## tetragonal CuMnSb [I-4m2, No. 119]
r2SCAN results
volume: 18.8 Å³ per atom

## NaMnAs [P4/nmm]
PBE results
remark: not the ground state
net moment: 0.67 μB per atom

## orthorhombic ordered Hf0.5Zr0.5O2 [Cmmm, No. 65], pressure: 12 GPa
PBEsol results
mean electronic relative permittivity: 4.938
long-wavelength refractive index (mean over directions): 2.222
lowest optical phonon at the zone centre (negative if imaginary): -25.17 cm⁻¹

## cubic PbCl2 (lead(II) chloride) [Fm-3m, No. 225]
PBEsol results
density: 5.568 g/cm³
mean distance to the nearest neighbour: 2.998 Å
lattice constant a: 6.922 Å
mean distance from the Pb site to its 8 nearest neighbours: 2.998 Å
observed: PbCl2 (orthorhombic, Pnma): density 5.98 g/cm³ (298 K)

## trigonal GeSi5C5Sn [P3m1, No. 156]
SevenNet-l3i5 (machine-learned potential) results
energy of formation: 0.14 eV per atom

## orthorhombic ordered W0.5Mo0.5 [Ama2, No. 40]
r2SCAN results
density of states within about 0.2 eV of the Fermi level: 0.367 states/eV per atom

## orthorhombic SrPbTiSnO6 [Pmm2, No. 25]
RPBE results
computed band gap: 2.88 eV

## cubic EuTe (europium telluride) [Fm-3m, No. 225]
PBEsol results
volume: 32.4 Å³ per atom
observed: volume 35.68 Å³/atom (diffraction)

## cubic ordered Ba0.75Sr0.25O [Pm-3m, No. 221], [110]–[001] shear strain: +0.75%
RPBE results
energy relative to the unstrained cell: 0.157 meV/atom
shear stress: 0.309 GPa

## tetragonal Nd2CuO4 (neodymium cuprate) [I4/mmm, No. 139], ε_[100] = +1.5%, uniaxial
PET-OMat-S (machine-learned potential) results
energy relative to the unstrained cell: 1.383 meV/atom
uniaxial stress, positive in tension: 2.081 GPa

## As2STe2, 2D form
PBE results
remark: doubtful
electron affinity: 5.20 eV

## YAlO3 [Imma], -1% biaxial strain in the (001) plane
PBE results
mean electron mass: 0.80 electron masses

## SnGePCl, 2D form, strained +2.25% along both in-plane axes
PBEsol results
remark: doubtful
hole mass (harmonic mean over directions): 0.381 m_e

## tetragonal TiRuO4 [P-421m, No. 113], ε_[001] = +1%, uniaxial
PBE results
lowest optical phonon at the zone centre (negative if imaginary): 84.04 cm⁻¹

## orthorhombic AuHO [Aem2, No. 39]
PBE+D3(BJ) results
lattice constant b: 6.513 Å
lattice constant c: 5.690 Å
density: 9.363 g/cm³
mean distance to the nearest neighbour: 1.360 Å
shortest distance from H to its first shell of neighbours: 0.987 Å
longest distance from H to its first shell of neighbours: 0.987 Å

## alpha-BiB3O6 [C2], +1.5% biaxial strain in the (100) plane
PBE results
lowest optical phonon at the zone centre (negative if imaginary): 105.2 cm⁻¹